{"formula": "wolframite-type ScNbO4", "sg": "P2/c", "expt.": "band gap 4.8 eV (monoclinic wolframite-type, powder, UV-vis diffuse reflectance)", "xc": "HSE", "calculated lowest direct bandgap [eV]": 5.20}
{"formula": "Ta3TeI6Br", "sg": "P3m1, no. 156", "xc": "HSE06+D3", "calculated lowest direct bandgap [eV]": 1.11, "calculated band gap in the presence of spin-orbit coupling [eV]": 1.02, "density ρ [g/cm^3]": 7.79, "energy relative to competing phases [meV atom⁻¹]": 25}
{"formula": "TlLaZrO4", "sg": "P4/nmm, no. 129", "xc": "HSE", "calculated lowest direct bandgap [eV]": 3.04}
{"formula": "SrPt4P6", "sg": "C2/c, no. 15", "xc": "HSE", "calculated lowest direct bandgap [eV]": 0.96, "calculated band gap in the presence of spin-orbit coupling [eV]": 0.84}